Within DFT-PBEsol, TiS in P-6m2 (+0.75% shear strain between [1-100] and [0001]) (remark: without LO-TO splitting) is found to have a highest Γ-point phonon frequency of 389 1/cm.
Sc3SeP2 in Immm was studied in DFT-r2SCAN, where its formation energy per atom equals -1.8 eV per atom.
CuLaSe2 in R-3m was studied in DFT-r2SCAN, where its formation energy per atom equals -1.4 eV per atom.
Sb2GeO5 in Cmc21 was studied in DFT-r2SCAN (remark: without LO-TO splitting), where its highest Γ-point phonon frequency equals 910 1/cm.
Pd2Nb5Hf in Immm (+2% (100) biaxial strain) was studied in DFT-r2SCAN, where its cell volume per atom equals 18 A^3/atom.
PbCd4Se5 in Imm2 (+3.6% shear strain between [100] and [010]) was studied in DFT-PBEsol (remark: without LO-TO splitting), where its highest Γ-point phonon frequency equals 187 1/cm.
Within PET-OMAD-S (machine-learned potential), ZrCu4Te4 in I-42m is found to have a cell volume per atom of 24 A^3/atom.
Within HISS+SOC, PbGe in Cm (at 3 GPa) is found to have a calculated band gap of 0.0 eV.
Within DFT-PBEsol, SnGa2PtCa in Fmm2 is found to have a density of electronic states g(E) within roughly 0.4 eV on either side of the Fermi level of 0.368 states/eV per atom and a max. Γ phonon freq. (computed cell) of 220.9 1/cm.
antiperovskite Mg3NSb (at 6 GPa) was studied in DFT-r2SCAN (remark: without LO-TO splitting), where its highest Γ-point phonon frequency equals 522 1/cm.
In the lab, unstrained RuSrO3 (Pnma) shows an ordered moment of 1.4 μB (for Ru, neutron powder diffraction). RuSrO3 in I4/mcm (+1% uniaxial deformation along [001]) was studied in DFT-PBEsol, where its density of electronic states g(E) within roughly 0.2 eV on either side of the Fermi level equals 0.507 states/eV per atom, its DOS spin polarization near EF equals -16.37 %, its maximum site-projected spin moment equals 0.981 Bohr magnetons, its energy difference ΔE with respect to the unstrained lattice equals 0.907 meV per atom and its uniaxial normal stress (compression negative) equals 2.406 GPa.
Within DFT-PBEsol, ZnPb3Se4 in P4/mmm is found to have a C44 of 13.82 GPa, a Poisson's ratio (Hill) of 0.284, a polycrystalline longitudinal elastic wave velocity vl of 3.298 km s⁻¹, a polycrystalline transverse sound velocity of 1.813 km s⁻¹ and an elastic Debye temperature θD of 202.2 K.
Within MACE-MPA-0 (machine-learned potential), ZrTi4N4 in I4/m (-3% (001) biaxial strain) is found to have an energy difference ΔE with respect to the unstrained lattice of 34.16 meV per atom and a direction-averaged in-plane stress σip (positive for tension) of -17.41 GPa.
Within DFT-PBEsol, Au3Ta in Pmmn is found to have a cell length a of 4.686 Å, a lattice constant b of 6.030 Å, a c of 4.783 Å, a density ρ of 18.96 g/cm³ and an average nearest-neighbor distance of 2.778 Å.
SnInPdMg in P3m1 was studied in SOGGA, where its density of electronic states g(E) within roughly 0.2 eV on either side of the Fermi level equals 0.353 states/eV per atom and its mean Fermi speed equals 8.569 10⁵ m/s.
chalcopyrite InGaP2 in I-42d was studied in DFT-HSE06, where its cell length a equals 5.693 Å, its c equals 11.30 Å, its density ρ equals 4.472 g/cm³, its average nearest-neighbor distance equals 2.419 Å and its average distance d_avg from P to the 4 nearest atoms equals 2.462 Å.
Within DFT-r2SCAN, HfGeO4 in I41/a is found to have an ε(0) of 16.
TiAl2SrO6 in R-3 was studied in DFT-HSE06, where its average electron effective mass equals 2.39 mₑ.
MoHfGe4 in C2/m was studied in HSE03, where its density of electronic states g(E) within roughly 0.2 eV on either side of the Fermi level equals 0.268 states/eV per atom.
RhPdYGe2 in I-4m2 was studied in PET-OMat-S (machine-learned potential), where its C44 equals 50.78 GPa, its Poisson's ratio (Hill) equals 0.339, its polycrystalline longitudinal elastic wave velocity vl equals 4.663 km s⁻¹, its polycrystalline transverse sound velocity equals 2.303 km s⁻¹ and its elastic Debye temperature θD equals 293.4 K.
SrCoRuGe2 in I-4m2 was studied in r2SCAN+rVV10, where its density of electronic states g(E) within roughly 0.2 eV on either side of the Fermi level equals 0.492 states/eV per atom.
Pb3SiGe4 in Amm2 was studied in DFT-HSE06 (remark: without LO-TO splitting), where its highest Γ-point phonon frequency equals 318 1/cm.
As measured, unstrained CdO (rock-salt, Fm-3m) has a density of 8.15 g/cm³. Within DFT-r2SCAN, CdO in R3m (+1% uniaxial strain along [0001]) is found to have a cell length a of 3.604 Å, a c of 26.14 Å, a density ρ of 6.526 g/cm³, an average nearest-neighbor distance of 2.195 Å, a shortest bond length from Cd to its first coordination sphere of 2.194 Å and a maximum first-shell bond length around cadmium of 2.211 Å.
Sn2Se3 in R-3m was studied in DFT (LDA) (remark: without LO-TO splitting), where its highest Γ-point phonon frequency equals 209 1/cm.